DFT results

rock-salt ZnO in Fm-3m
functional: MACE-MPA-0 (machine-learned potential)
bulk modulus K: 183 GPa
expt.: bulk modulus = 202.5 GPa (powder, 300 K, high-pressure X-ray diffraction)

Cd$_2$ReDy$_4$Li in #166
functional: SevenNet-l3i5 (machine-learned potential)
bulk modulus K: 51 GPa

CdO in F-43m
functional: SevenNet-0 (machine-learned potential)
bulk modulus K: 88 GPa
expt.: CdO (monteponite, Fm-3m): bulk modulus = 148 GPa (isothermal)

ZrO2 in P42/nmc, +0.5% uniaxial strain along [110]
functional: PBE
strain energy: 0.339 meV per atom
uniaxial normal stress (compression negative): 1.917 GPa

4H-germanium
functional: PET-MAD-S 1.6 (machine-learned potential)
volume: 23 Å³/atom
expt.: Ge (Fd-3m): volume = 22.63 Å³/atom (diffraction)

CrNiNa$_2$F$_7$ in #74
functional: PBE+U
net magnetization: 0.5 μB/atom

Co$_2$NCl in #115
functional: PBE
polycrystalline shear modulus in the Voigt-Reuss-Hill approximation: 27.79 GPa
Hill-averaged Young's modulus: 76.54 GPa
elastic stiffness constant C$_{11}$: 201.1 GPa
elastic stiffness constant C$_{12}$: 25.12 GPa
elastic stiffness constant C$_{13}$: 67.02 GPa
elastic stiffness constant C$_{33}$: 222.6 GPa

ordered InSe$_{0.75}$S$_{0.25}$ in #8
functional: LDA
E$_f$: -0.5 eV atom⁻¹